CsKNa2Te2 [P4mm] by DFT-PBEsol => mean atomic volume 36.9 Å³/atom
SrTiF₆ [R-3m] by LDA+U => mean atomic volume 12.2 Å³/atom
Bi₂O₂Se [I4/mmm], +1.5% biaxial strain parallel to (110) by WC => mean atomic volume 18.6 Å³/atom [measured: unstrained Bi2O2Se (I4/mmm): volume = 18.49 Å³/atom (diffraction)]
Hf₃ScTi₄P₄ [I4mm] by DFT-PBEsol => mean atomic volume 15.7 Å³/atom
Ta₂Nb₂W₄B₃C [Cm] by DFT-HSE06 => mean atomic volume 13.5 Å³/atom
InBN₂ [P-4m2], +0.75% biaxial strain parallel to (110) by DFT-r2SCAN => mean atomic volume 10.1 Å³/atom
In2Al2PSb3 [R3m] by PET-OMat-S (machine-learned potential) => mean atomic volume 30.6 Å³/atom
ScAl2N3 [I-4m2], at 2.5 GPa by WC => mean atomic volume 11.6 Å³/atom
rock-salt CaTe [Fm-3m] by MACE-MPA-0+D3(BJ) (machine-learned potential) => mean atomic volume 31.1 Å³/atom [measured: volume = 31.93 Å³/atom (diffraction)]
Zr₂Ti₂GeSi [P4mm], +1% biaxial strain parallel to (001) by OFR2 => mean atomic volume 17.9 Å³/atom
MgInNO [Pmc2₁] by DFT-r2SCAN => mean atomic volume 13.9 Å³/atom
alpha-Zn₂V₂O₇, uniaxial [001] strain of -1% by r2SCAN+rVV10 => mean atomic volume 12.8 Å³/atom [measured: unstrained Zn2V2O7 (C2/m): volume = 12.71 Å³/atom (diffraction)]
Pd4Zn2GaSn [P4/mmm] by DFT-r2SCAN => mean atomic volume 15.1 Å³/atom
SrMgSe₂ [R3m] by MS2 => mean atomic volume 25.2 Å³/atom
MgCdO₂ [R3m], +3.6% biaxial strain parallel to (0001) by DFT-r2SCAN => mean atomic volume 14.6 Å³/atom
Pb₄Mg₃Se₂Te₅ [R3m] by DFT-r2SCAN => mean atomic volume 38.2 Å³/atom
Li4Sr3SnPbN6 [Cm] by DFT-r2SCAN => mean atomic volume 14.9 Å³/atom
InSnSb [F-43m] by PET-OMat-S (machine-learned potential) => mean atomic volume 31.6 Å³/atom
TiTaWGa [F-43m] by DFT-r2SCAN => mean atomic volume 16.2 Å³/atom
HfTiSi [P-62m] by DFT-r2SCAN => mean atomic volume 17.1 Å³/atom
wurtzite GaN by BEEF-vdW => mean atomic volume 11.9 Å³/atom [measured: volume = 11.52 Å³/atom (diffraction)]
chalcopyrite ZnSnAs₂ [I-42d] by PBEsol+U => mean atomic volume 24.8 Å³/atom [measured: volume = 25.04 Å³/atom (diffraction)]
Lu₂RuNi₃ [R-3m] by DFT-HSE06 => mean atomic volume 15.1 Å³/atom
V₂In [I4/mmm], -3% biaxial strain parallel to (001) by N12 => mean atomic volume 15.2 Å³/atom